DFT (PBEsol) gives Ag5CdGe2 (Pmm2) a calculated band gap of 0.0 eV.
revPBE+D3(BJ) predicts that rock-salt KF (+2% uniaxial strain along [001]) has a calculated band gap of 6.3 eV. When unstrained KF (rocksalt, Fm-3m) is measured, the band gap is 10.7 eV.
optB88-vdW predicts that monoclinic ordered NbW0.75Mo0.25 (Pm, no. 6) (-1.5% biaxial strain in the (001) plane) has a calculated band gap of 0.0 eV.
hybrid DFT (HSE06) predicts that tetragonal PbSnO3 (P4mm, no. 99) has a calculated band gap of 2.6 eV. When PbSnO3 (Fd-3m) is measured, the band gap is 2.8 eV (powder, UV-vis diffuse reflectance).